Task: estimate the GGA-PBE result for Cu3AgIn3Sn in Pmm2, no. 25.
Answer: average bond length from Ag to its 9 closest atoms 2.875 Å

Task: estimate the GGA-PBE result for Al4P3As in R3m.
Answer: elastic stiffness c13 39.62 GPa, elastic stiffness c33 156.6 GPa and elastic stiffness c44 39.85 GPa

Q: What does r²SCAN give for antifluorite Be2B(311) (11.0 Å thin film)?
A: The vacuum work function is 4.9 eV.

Task: estimate the HSE06@PBE result for NaAlO2(010) in Pna21, no. 33 (7.1 Å thin film).
Answer: electron affinity 2.4 eV

Q: What does r2SCAN+SOC give for the point defect V(W)⁰ (site 1 of 2) in W3MoSi8 in C2/m, no. 12 (36 atoms per supercell, pure elements as reference) (remark: doubtful: it includes the strain energy of another functional's geometry)?
A: The defect formation energy is 3.2 eV.

Q: What does GGA-PBE give for a sheet of Bi6TeS5Se3?
A: The enthalpy of formation is -0.4 eV/atom.

Q: What does GGA-PBEsol give for Ba3ZnP2S(110) in P4/mmm, no. 123 (6.6 Å thin film)?
A: The electron affinity is 1.9 eV.

Q: What does r²SCAN give for InGaAlP3 in Imm2, no. 44 (remark: doubtful: it includes the strain energy of another functional's geometry)?
A: The enthalpy of formation is -0.5 eV/atom.

Q: What does DFT-LDA give for W3Mn in R-3m, no. 166?
A: The net spin moment is 0.3 μB/atom.

Task: estimate the GGA-PBEsol result for NiPt(11-20) in R-3m, no. 166 (4.0 Å thin film).
Answer: density of states within about 0.2 eV of the Fermi energy 1.778 states/eV per atom, spin polarization ratio near the Fermi energy -71.20 % and maximum atom-resolved spin moment 0.901 μ_B

Q: What does rev-vdW-DF2 give for HfZrN2(001) in I41/amd, no. 141 (9.1 Å thin film)?
A: The E_surf is 1.9 J/m^2.

Task: estimate the GGA-PBE result for the point defect V(Te)⁰ (next to 3 Bi) in a sheet of Bi2Sb2Se3Te3 (cell size N_atoms = 20).
Answer: vertical distance between the top and bottom atoms 7.607 Å, average nearest-neighbor outward relaxation at the defect site -0.059 Å and maximum atomic displacement in the host lattice 0.161 Å

Q: What does GGA-PBEsol give for the (001) surface of ThB12 in Fm-3m (11.3 Å film)?
A: The E_surf is 3.7 J/m^2.

Task: estimate the HSE06@PBE result for the (100) surface of Al5P2As3 in Imm2 (7.9 Å film).
Answer: ionization energy 6.0 eV

Q: What does PBE+D3(BJ) give for hcp Zn(0001) (4.9 Å thin film)?
A: The density of states within about 0.2 eV of the Fermi energy is 0.288 states/eV per atom.

Task: estimate the GGA-PBE result for YInB2N4 in Cm, no. 8.
Answer: calculated Eg^dir 0.706 eV

Q: What does DFT-LDA give for AgCoAl in I4mm, no. 107?
A: The density of states within about 0.2 eV of the Fermi energy is 0.482 states/eV per atom and the average band velocity magnitude at EF is 4.275 10⁵ m/s.

As measured, bulk SiC (3C, F-43m) has a band gap of 2.36 eV (approximate).
Task: estimate the HSE06@PBE result for 3C-SiC(110) in F-43m, no. 216 (H-capped slab of thickness 10.8 Å).
Answer: calculated bandgap energy 2.8 eV

When CdIn2O4 (Fd-3m) is measured, the volume is 13.75 Å³/atom (diffraction).
Task: estimate the GGA-PBEsol result for cubic spinel CdIn2O4.
Answer: V/N 14 A^3/atom

Task: estimate the HSE06@PBE result for thortveitite-type Cd2As2O7(110) in C2/m, no. 12 (16.7 Å thin film).
Answer: calculated Eg^dir 3.645 eV

Task: estimate the HSE06@PBE result for AlBN2(010) in Cm, no. 8 (4.1 Å thin film).
Answer: ionization energy 5.8 eV

In the lab, CdS (P63mc) shows an electron affinity of 4.5 eV (approximate value).
Q: What does GGA-PBE give for cubic CdS(110) in F-43m, no. 216 (10.3 Å thin film)?
A: The electron affinity is 4.3 eV.

Q: What does r²SCAN give for the point defect Cl(O) in Na2MgC2O6 in R-3, no. 148 (sublattice concentration 1/24)?
A: The lattice constant a is 5.036 Å, the unit cell dimension c is 16.80 Å, the avg. dopant–NN distance is 2.423 Å and the change in cell volume per atom is 6.867 %.

Task: estimate the GGA-PBEsol result for the (010) surface of BaNCSCl in P21/m (6.9 Å film).
Answer: ionization energy 5.4 eV

Q: What does GGA-PBEsol give for La2YAlO6 in R-3, no. 148 (remark: doubtful: it includes the strain energy of another functional's geometry)?
A: The enthalpy of formation is -3.4 eV/atom.

Task: estimate the GGA-PBEsol result for GeSi2O6 in C222, no. 21.
Answer: lattice constant a 5.140 Å, unit-cell parameter b 9.043 Å, unit cell dimension c 5.664 Å, density 2.836 g cm⁻³, mean nearest-neighbour (NN) spacing 1.629 Å and average bond length from Ge to its 4 closest atoms 1.733 Å

In experiments on TiO2 (P42/mnm), the ionisation energy is 8 eV ((110) face).
Task: estimate the r²SCAN result for rutile TiO2(100) (11.5 Å thin film).
Answer: ionization energy 8.0 eV

Task: estimate the GGA-PBEsol result for Ca3BN3(110) in P4/mmm, no. 123 (7.5 Å thin film).
Answer: E_surf 0.7 J/m^2

Q: What does DFT-LDA give for Fe3NiAu4 in P2/m, no. 10?
A: The V/N is 14 A^3/atom.

Task: estimate the r²SCAN result for the point defect V(Ca)⁰ in Ca2PbO4 in Pbam, no. 55 (cell size N_atoms = 28).
Answer: average nearest-neighbor outward relaxation at the defect site 0.167 Å and maximum atomic displacement in the host lattice 0.285 Å

Task: estimate the DFT-LDA result for a neutral O vacancy (site 2 of 4) in GeSi3O8 in Pmmm (36-atom cell, from the pure elements) (remark: doubtful: it includes the strain energy of another functional's geometry).
Answer: defect formation energy 7.1 eV

Q: What does MACE-MPA-0+D3(BJ) (machine-learned potential) give for Li4SrCaNb4O14 in Amm2, no. 38?
A: The enthalpy of formation is -2.8 eV/atom.